First-principles data

CuSnBi [F-43m, #216]
functional: DFT-LDA
remark: without LO-TO splitting
highest optical phonon frequency at Γ: 112 cm⁻¹

BaPtBiO6 [P312, #149], under uniaxial strain of +1% in the [11-20] direction, other dimensions fixed
functional: MACE-MPA-0 (machine-learned potential)
strain energy: 0.735 meV per atom
σ (uniaxial, tension positive): 1.361 GPa

SbNS [P21/c]
functional: DFT-LDA
calculated band gap: 1.07 eV

Au2Al [P-62m, #189]
functional: optB88-vdW
V/N: 17.1 Å³/atom

Ca2Zn2SeTe3 [Cm, #8]
functional: GGA-PBEsol
shear sound speed (polycrystalline): 1.792 km s⁻¹
Debye temperature from elastic constants: 194.9 K

Ba5In [P4/mmm], +2.4% biaxial strain in the (100) plane, other dimensions held
functional: HSE12
lowest ω_opt(Γ) (< 0 if imaginary): 19.54 cm⁻¹

RbAg2YCl6 [R-3], on the lattice of KAg2YCl6
functional: GW (G₀W₀@HSE06)
calculated lowest direct band-gap energy E_dir: 5.976 eV

ordered Si1.5Ge0.5C [Cm, #8]
functional: DFT-LDA
V/N: 13.4 Å³/atom

GaAl2Sb3 [C222]
functional: DFT-LDA
V/N: 28.2 Å³/atom

TiMoPtAl3 [Amm2, #38]
functional: PET-OMat-S (machine-learned potential)
bulk modulus K: 151 GPa

9R-ZnS
functional: GGA-PBEsol
lowest ω_opt(Γ) (< 0 if imaginary): 63.77 cm⁻¹
direction-averaged optical dielectric constant: 6.046
directionally averaged long-wavelength refractive index: 2.459
extraordinary minus ordinary refractive index: 0.017
measured: ZnS (phase not stated): electronic permittivity 5.07 (square of refractive index, labelled sodium D line), refractive index 2.3 (approximate); ZnS (wurtzite, P63mc): size of the birefringence 0.02

Rb2AuH [R-3m, #166]
functional: WC
remark: without LO-TO splitting
highest optical phonon frequency at Γ: 536 cm⁻¹

zinc-blende AlN, at p = 6 GPa
functional: DD-r2SCANH
calculated lowest direct band-gap energy E_dir: 6.761 eV
measured: AlN (F-43m): smallest direct gap 5.93 eV (film, spectroscopic ellipsometry)

CsIF6 [R-3, #148]
functional: HSE06 hybrid DFT
calculated lowest direct band-gap energy E_dir: 5.100 eV

Sc2MgSe4 [R3m, #160]
functional: GGA-PBEsol
low-frequency dielectric constant: 20.5

La2CoSn [R3m, #160], biaxially strained by -1.6% in the (11-20) plane
functional: r2SCAN meta-GGA
DOS within ~0.2 eV of E_F: 0.878 states/eV per atom
mean magnitude of the group velocity on the Fermi surface: 2.404 10⁵ m/s
strain energy: 2.099 meV per atom
mean in-plane stress σ_∥ (positive = tensile): -0.893 GPa